Calculated properties

Calculations on HfZrVN3 (P3m1) with PET-OMat-S (machine-learned potential) yield a bulk modulus K of 233 GPa.

Calculations on AlGa2GdO6 (#146) (-1.5% [0001] uniaxial strain) with PBEsol yield an atomic volume of 10 Å^3/atom.

Calculations on AlYN2 (#156) with SevenNet-l3i5+D3(BJ) (machine-learned potential) (remark: without LO-TO splitting) yield a highest optical phonon frequency at Γ of 738 cm⁻¹.

Calculations on Pb2Pd (#140) (-1% isotropic strain within the (001) plane) with r²SCAN yield a lattice strain perpendicular to the (001) planes of 1.112 %.

Calculations on zinc-blende HfC with PBEsol yield a Voigt–Reuss–Hill shear modulus of 22.97 GPa, a VRH Young's modulus of 65.84 GPa, a C11 of 170.3 GPa, a C12 of 160.6 GPa and a C44 of 55.46 GPa. As measured, HfC (Fm-3m) has a shear modulus of 193 GPa (300 K) and a Young's modulus of 460 GPa.

With PBE, we obtain for Ge2Si (I4/mmm) a formation energy per atom of 0.4 eV atom⁻¹.

Calculations on SiTi (#119) (lattice fixed to that of SiGa) with LDA yield a density of states N(E) averaged over approximately E_F ± 0.2 eV of 0.419 states/eV per atom and an average Fermi velocity of 3.825 10⁵ m/s.

Calculations on Ag3Li3I5Br (#156) with LDA yield a formation energy per atom of -1.0 eV atom⁻¹.

With MACE-MPA-0+D3(BJ) (machine-learned potential), we obtain for Cs2AgInCl6 double perovskite (Fm-3m) (+2% uniaxial strain along [111], other dimensions held) a strain energy per atom of 1.475 meV per atom and a uniaxial stress σ (positive in tension) of 0.795 GPa.

Calculations on HfO2 (#137) (-2% [001] uniaxial strain) with TASK yield a computed minimum direct band gap of 5.811 eV. Measurements on unstrained HfO2 (phase not stated) find a smallest direct gap of 5.9 eV.

Calculations on Zr2SeTe3 (P3m1) with rev-vdW-DF2 yield an atomic volume of 29 Å^3/atom.

With PBE, we obtain for In4La3Li (#107) a N(E_F) of 0.899 states/eV per atom.

Calculations on S (P3221) with LDA yield a computed minimum direct band gap of 1.842 eV.

Calculations on YLaMgO4 (#107) with r²SCAN yield a formation energy per atom of -3.5 eV atom⁻¹.

With Tersoff (force field), we obtain for ordered Si0.5Ge0.5 (#51) (+1.2% isotropic strain within the (100) plane) an atomic volume of 22 Å^3/atom.

With r²SCAN, we obtain for hexagonal Na3Sb (#194) an atomic volume of 29 Å^3/atom. Experiment gives Na3Sb (P63/mmc) a volume of 29.48 Å³/atom (diffraction).